Cr3AlC2 MAX phase was studied in PBEsol, where its bulk modulus equals 215 GPa. Be5 Pd1 (F-43m, #216) was studied in r2SCAN, where its bulk modulus equals 152 GPa. Within r2SCAN, Ti2Mn4Al3 (P-3m1) is found to have a bulk modulus of 91 GPa. Cr1 Fe1 Mg1 O4 (Imma, #74) was studied in r2SCAN+U, where its bulk modulus equals 180 GPa. Within r2SCAN, Ni2 Sc1 Si2 (I4/mmm, #139) is found to have a bulk modulus of 155 GPa. Within r2SCAN, O3 Sr1 Te1 (P2_1/m, #11) is found to have a bulk modulus of 54 GPa. Si1 Tc2 W1 (Fm-3m, #225) was studied in r2SCAN, where its bulk modulus equals 304 GPa. Within r2SCAN, Co1 Ga1 Mn1 V1 (P-43m, #215) is found to have a bulk modulus of 98 GPa. Cd1 Te1 (spin-restricted) was studied in r2SCAN+rVV10, where its bulk modulus equals 42 GPa. Measurements on Cd1 Te1 (zincblende, F-43m) find a bulk modulus of 42.4 GPa. Within r2SCAN+rVV10, Al3 As1 Se3 (Cm, #8) is found to have a bulk modulus of 47 GPa. chalcopyrite ZnSiP2 (I-42d, #122) was studied in r2SCAN, where its bulk modulus equals 94 GPa. Measurements on ZnSiP2 (I-42d) find a bulk modulus of 97.5 GPa (powder). Tm2IrGa3 (Cm) was studied in r2SCAN, where its bulk modulus equals 104 GPa.